Computed values

Task: estimate the HSE06 result for the (11-20) facet of Pd<sub>2</sub>TeSe<sub>6</sub> (No. 162) (6.7 Å thick layer).
Answer: calculated lowest direct band-gap energy E<sub>dir</sub> 1.218 eV

Task: estimate the r2SCAN result for a neutral Zn-on-Sr antisite in BaSrZnWO6 (F-43m) (40-atom cell) (remark: doubtful: the cell's symmetry or starting geometry may have kept it from a lower structure).
Answer: calculated maximum gap around the Fermi energy 1.723 eV and calculated occupied-unoccupied gap 1.499 eV
Experiment gives undoped BaSrZnWO6 (Fm-3m) a band gap of 3.5 eV (powder, 295 K, diffuse reflectance).

Task: estimate the r2SCAN result for the (100) surface of YInSe3 (P21/m) (20.9 Å film).
Answer: E<sub>vac</sub> − E<sub>VBM</sub> 5.86 eV

Task: estimate the HSE06 result for the (110) surface of Zr2TiNbN4 (P4mm) (4.4 Å film) (remark: doubtful: it includes the strain energy of another functional's geometry).
Answer: surface energy σ 1.42 J/m²

Task: estimate the r2SCAN result for the (10-10) facet of NiTiSi (No. 189) (15.7 Å thick layer).
Answer: work function φ 3.57 eV

Task: estimate the PBEsol+D3 result for a sheet of In<sub>2</sub>Bi<sub>2</sub>Sb<sub>2</sub>Te<sub>9</sub> (No. 8) (1 layer thick).
Answer: electron affinity χ 4.60 eV

Q: What does r2SCAN give for the (11-20) facet of CuNaBrI (No. 156) (6.5 Å thick layer)?
A: The surface energy σ is 0.08 J/m².

Q: What does vdW-DF-cx give for neutral Se on the Mo site (Se<sub>Mo</sub>) in Cu<sub>3</sub>MoSe<sub>4</sub> (No. 215) (32 atoms/cell)?
A: The density of states within about 0.4 eV of the Fermi energy is 0.631 states/eV per atom.

Task: estimate the HSE06+D3 result for a sheet of ZrS<sub>2</sub>I<sub>2</sub> (No. 12) (1 layer thick).
Answer: calculated band-gap energy 2.42 eV

Task: estimate the v2-sregTM result for the (0 1 0) facet of InAg<sub>2</sub>Mg<sub>8</sub> (No. 44) (7.1 Å thick layer).
Answer: work function φ 3.67 eV

Task: estimate the PBEsol+DMFT result for Rb2AgFeF6 (Fm-3m) (remark: not the ground state).
Answer: maximum PM-phase persistent d-shell moment 4.821 μB and maximum short-time (τ = 0) d-shell moment 4.838 μB

Task: estimate the vdW-DF3-opt2 result for the (0001) facet of Pt<sub>4</sub>B (No. 166) (10.5 Å thick layer) (remark: doubtful: it includes the strain energy of another functional's geometry).
Answer: surface energy σ 1.56 J/m²